Calculated properties

formula, symmetry, system, functional, remark, highest optical phonon frequency at Γ [cm-1], expt.
HfTiNbAu, P4mm, -, hybrid DFT (HSE06), without LO-TO splitting, 238, -
Cd4Zn2Se2Te3S, P1, -, hybrid DFT (HSE06), without LO-TO splitting, 274, -
Sr2SeTe, R-3m, -, DFT (r2SCAN), without LO-TO splitting, 157, -
SrCaO2, I41/amd, -1.5% uniaxial strain along [110], DFT (PBEsol), without LO-TO splitting, 347, -
BaHgPH, P4/nmm, -, PET-MAD-S 1.6 (machine-learned potential), without LO-TO splitting, 777, -
Sn2S3Te, P-3m1, biaxially strained by +0.5% in the (0001) plane, rVV10, without LO-TO splitting, 273, -
Sr2GeSiN4, I-4, in the Ca2GeSiN4 lattice, r2SCAN+D3(BJ), without LO-TO splitting, 963, -
zinc-blende InP, F-43m, -, DFT (LDA), without LO-TO splitting, 303, "highest zone-centre phonon = 304 cm⁻¹ (at room temperature, by Raman scattering, on a single crystal)"
LaH2Br, R-3m, under 1.5 GPa pressure, r2SCAN+D3(BJ), without LO-TO splitting, 1126, -
D022 niobium trialuminide, -, -, PET-OMat-S (machine-learned potential), without LO-TO splitting, 350, -
La6SbAs3Se2, C2, -, PET-OMAD-S (machine-learned potential), without LO-TO splitting, 167, -
MnRu2Bi, Fm-3m, -, DFT (r2SCAN), without LO-TO splitting, 209, -